Q: What does PET-OMat-S (machine-learned potential) give for Ca2CoPt3 (R-3m) (remark: not the ground state)?
A: The mean atomic volume is 18.0 Å³/atom.

Q: What does PBEsol give for Nb$_4$SiCN$_2$ (Pmm2)?
A: The mean atomic volume is 12.3 Å³/atom.

Q: What does SevenNet-0 (machine-learned potential) give for CaAuF5 (P-1)?
A: The mean atomic volume is 18.9 Å³/atom.

Q: What does PET-MAD-S 1.6 (machine-learned potential) give for ordered WGe$_{0.2}$Si$_{0.8}$ (P4/mmm)?
A: The mean atomic volume is 14.2 Å³/atom.

Q: What does PBEsol give for ordered Na$_{0.5}$Li$_{1.5}$SrSe$_2$ (Cm)?
A: The mean atomic volume is 23.8 Å³/atom.

Task: estimate the r2SCAN result for PtHgS$_2$ (P3m1).
Answer: mean atomic volume 23.8 Å³/atom

Task: estimate the r2SCAN result for K2RbH2F (I4/mmm).
Answer: mean atomic volume 22.4 Å³/atom

Task: estimate the PBEsol+D3(BJ) result for ordered Ba$_{0.5}$Ca$_{0.5}$Se (P6$_3$/mmc).
Answer: mean atomic volume 28.7 Å³/atom

Task: estimate the r2SCAN result for BaSrCdAs2 (Cmc21).
Answer: mean atomic volume 30.6 Å³/atom

Q: What does PBEsol give for PtRhSi (F-43m)?
A: The mean atomic volume is 14.6 Å³/atom.

Task: estimate the PET-MAD-S 1.6 (machine-learned potential) result for ordered CaS$_{0.5}$Se$_{0.5}$ (R$\bar{3}$m) (uniaxially strained by -0.75% along [0001]).
Answer: mean atomic volume 24.6 Å³/atom

Q: What does PBEsol give for Mg2Sc2Ag3Zn (P-4m2)?
A: The mean atomic volume is 18.1 Å³/atom.

Task: estimate the r2SCAN+SOC result for SrCuPb (I4$_1$md).
Answer: mean atomic volume 27.6 Å³/atom

Task: estimate the PET-MAD-S 1.6 (machine-learned potential) result for ordered MgSnP$_{1.5}$As$_{0.5}$ (C2).
Answer: mean atomic volume 25.8 Å³/atom

Task: estimate the r2SCAN+SOC result for Mo4Ir3Pt (Cmm2).
Answer: mean atomic volume 14.8 Å³/atom

Q: What does revTPSS give for YAg$_2$Ga$_2$ (I4/mmm)?
A: The mean atomic volume is 19.1 Å³/atom.

Task: estimate the WC result for ordered Mg$_{0.25}$Zn$_{0.75}$O (P$\bar{4}$3m) (uniaxially strained by -3% along [001]).
Answer: mean atomic volume 11.9 Å³/atom

Task: estimate the r2SCAN result for cubic spinel Ge$_2$SiN$_4$ (under biaxial strain of +2% in the (111) plane).
Answer: mean atomic volume 9.7 Å³/atom

Q: What does PBEsol give for In$_3$Ga$_3$Sb$_2$P$_4$ (Cm)?
A: The mean atomic volume is 25.2 Å³/atom.

Task: estimate the PBEsol+U result for SrCa2Zn2 (Cmmm).
Answer: mean atomic volume 30.5 Å³/atom

Task: estimate the r2SCAN result for Ba$_2$MnTeO$_6$ (Fm$\bar{3}$m) (under biaxial strain of +1.5% in the (001) plane) (remark: not the ground state).
Answer: mean atomic volume 14.1 Å³/atom
When unstrained Ba2MnTeO6 (Fm-3m) is measured, the volume is 13.82 Å³/atom (2 K, diffraction).

Q: What does PBEsol give for NaMgAsO$_4$ (I$\bar{4}$)?
A: The mean atomic volume is 15.4 Å³/atom.

Q: What does PET-OMat-S (machine-learned potential) give for Nb$_5$VMo$_2$ (C2) (uniaxially strained by -3% along [100])?
A: The mean atomic volume is 17.0 Å³/atom.

Q: What does r2SCAN give for Rb$_2$YbCl$_4$ (I4/mmm)?
A: The mean atomic volume is 33.5 Å³/atom.